Simulation summary

ordered W₀.₅Mo₀.₅N (#51) | DFT-PBE | a: 5.744 Å | lattice constant b: 2.860 Å | c lattice constant: 4.950 Å | crystal density: 12.57 g/cm³ | mean NN distance: 2.180 Å | minimum first-shell distance around Mo: 2.196 Å
CoBe₃KF₉ (#188) | PBE+U | a: 6.697 Å | c lattice constant: 9.729 Å
Li2MnFeO4 (I-4m2) | DFT-PBE | a: 4.075 Å | c lattice constant: 8.627 Å | crystal density: 4.373 g/cm³ | mean NN distance: 2.004 Å | minimum first-shell distance around Li: 2.039 Å | longest Li–neighbour distance in the first coordination sphere: 2.233 Å
NiPtCo₆ (#187) | DFT-r2SCAN | a: 5.086 Å | c lattice constant: 4.057 Å | crystal density: 11.10 g/cm³ | mean NN distance: 2.461 Å
Ta2W2MoN5 (P3m1), +1.6% biaxial strain in the (0001) plane | DFT-PBEsol | a: 2.931 Å | c lattice constant: 14.14 Å | crystal density: 14.13 g/cm³ | mean NN distance: 2.192 Å | minimum first-shell distance around W: 2.164 Å | longest W–neighbour distance in the first coordination sphere: 2.214 Å
InGa2ScN4 (P3m1), -0.5% uniaxial strain along [0001] | DFT-PBEsol | a: 3.348 Å | c lattice constant: 10.76 Å | crystal density: 5.648 g/cm³ | mean NN distance: 1.997 Å | minimum first-shell distance around Ga: 1.934 Å | longest Ga–neighbour distance in the first coordination sphere: 2.017 Å
Ga₂In₂P₃Sb (#38), -2.4% uniaxial strain along [100] | DFT-PBE | a: 4.082 Å | lattice constant b: 8.326 Å | c lattice constant: 12.04 Å | crystal density: 4.739 g/cm³ | mean NN distance: 2.483 Å | minimum first-shell distance around P: 2.405 Å
Sn₂HgPb₂Te₅ (#99) | DFT-r2SCAN | a: 4.448 Å | c lattice constant: 16.05 Å | crystal density: 7.793 g/cm³ | mean NN distance: 3.099 Å | minimum first-shell distance around Pb: 3.091 Å | longest Pb–neighbour distance in the first coordination sphere: 3.522 Å
ordered Zr₀.₂₅Hf₀.₇₅Si (#6), -2.4% biaxial strain in the (001) plane | DFT-PBE | a: 5.144 Å | lattice constant b: 3.708 Å | c lattice constant: 7.085 Å | crystal density: 9.083 g/cm³ | mean NN distance: 2.551 Å | minimum first-shell distance around Zr: 2.672 Å
WPdS₃Se (#156), at 3 GPa | rev-vdW-DF2 | a: 3.348 Å | c lattice constant: 11.11 Å | crystal density: 7.166 g/cm³ | mean NN distance: 2.422 Å
InScSi₂O₇ (#5) | DFT-PBEsol | a: 6.572 Å | lattice constant b: 8.582 Å | c lattice constant: 4.727 Å | crystal density: 4.187 g/cm³ | mean NN distance: 1.726 Å | β angle of the conventional unit cell: 102.7 °
Al₆V₃Hf₃C₁₀ (#164) | DFT-PBEsol | a: 3.255 Å | c lattice constant: 25.91 Å | crystal density: 6.778 g/cm³ | mean NN distance: 2.062 Å | minimum first-shell distance around Hf: 2.260 Å | longest Hf–neighbour distance in the first coordination sphere: 2.400 Å
NiTiSi₂ (#123) | DFT-PBEsol | a: 3.777 Å | c lattice constant: 3.501 Å | crystal density: 5.412 g/cm³ | mean NN distance: 2.575 Å | minimum first-shell distance around Si: 2.575 Å | longest Si–neighbour distance in the first coordination sphere: 2.670 Å
In₂SbBr (#187) | rev-vdW-DF2 | a: 4.532 Å | c lattice constant: 18.28 Å | crystal density: 4.405 g/cm³ | mean NN distance: 2.909 Å
Mo₂NbC₃ (#189), at 10 GPa | DFT-r2SCAN | a: 5.071 Å | c lattice constant: 2.816 Å | crystal density: 8.497 g/cm³ | mean NN distance: 2.192 Å | ⟨d⟩ from the Mo site to its 6 NNs: 2.184 Å
SrIBr (#129), at 1 GPa | DFT-PBE | a: 5.438 Å | c lattice constant: 7.649 Å | crystal density: 4.323 g/cm³ | mean NN distance: 3.298 Å | minimum first-shell distance around I: 3.409 Å | longest I–neighbour distance in the first coordination sphere: 3.845 Å
Al₅Ag₂Co (#164) | DFT-PBE | a: 2.866 Å | c lattice constant: 17.63 Å | crystal density: 5.422 g/cm³ | mean NN distance: 2.699 Å | minimum first-shell distance around Al: 2.442 Å | longest Al–neighbour distance in the first coordination sphere: 2.889 Å
MnVNP (Cc), +1.6% biaxial strain in the (001) plane | DFT-PBEsol | a: 6.605 Å | lattice constant b: 10.28 Å | c lattice constant: 5.163 Å | crystal density: 5.718 g/cm³ | mean NN distance: 1.994 Å | minimum first-shell distance around V: 1.971 Å
Ge3C2S2 (P3), +2% biaxial strain in the (0001) plane | DFT-r2SCAN | a: 9.949 Å | c lattice constant: 3.307 Å | crystal density: 3.585 g/cm³ | mean NN distance: 1.976 Å | minimum first-shell distance around S: 2.210 Å | longest S–neighbour distance in the first coordination sphere: 2.352 Å
Fe₂ScSi₃ (#139) | DFT-PBE | a: 3.787 Å | c lattice constant: 24.24 Å
GeSi3C3Sn (P3m1), at 6 GPa | rev-vdW-DF2 | a: 3.054 Å | c lattice constant: 13.26 Å | crystal density: 4.832 g/cm³ | mean NN distance: 1.986 Å | minimum first-shell distance around Ge: 2.459 Å | longest Ge–neighbour distance in the first coordination sphere: 2.459 Å
Ag3Sb (Pmm2) | DFT-PBEsol | a: 3.188 Å | lattice constant b: 4.674 Å | c lattice constant: 5.064 Å | crystal density: 9.800 g/cm³ | mean NN distance: 2.897 Å [observed: a = 2.979, b = 4.813, c = 5.215 Å (diffraction, on the paper's own axes), density = 9.74 g/cm³ (dyscrasite)]
Mo₂Ti₅C₃N₄ (#8), +3% biaxial strain in the (001) plane | DFT-PBEsol | a: 13.50 Å | lattice constant b: 3.093 Å | c lattice constant: 7.295 Å | crystal density: 6.182 g/cm³ | mean NN distance: 2.103 Å | minimum first-shell distance around Ti: 2.085 Å
Ge₂SnSiO₈ (#71) | DFT-PBEsol | a: 5.850 Å | lattice constant b: 6.257 Å | c lattice constant: 6.387 Å | crystal density: 5.967 g/cm³ | mean NN distance: 1.851 Å | minimum first-shell distance around Sn: 2.000 Å